{"compound": "Zr2Nb4C3", "space_group": "P-3m1", "method": "r2SCAN", "volume [Å³/atom]": 15.2}
{"compound": "InGaNSb", "space_group": "Pmc21", "system": "-1% uniaxial strain along [001]", "method": "PET-OMAD-S (machine-learned potential)", "volume [Å³/atom]": 20.8}
{"compound": "In3AlSb2As2", "space_group": "R3m", "method": "PBE", "volume [Å³/atom]": 31.3}
{"compound": "alpha-iron disilicide", "method": "PBE", "volume [Å³/atom]": 12.5, "expt.": "volume 12.47 Å³/atom (diffraction)"}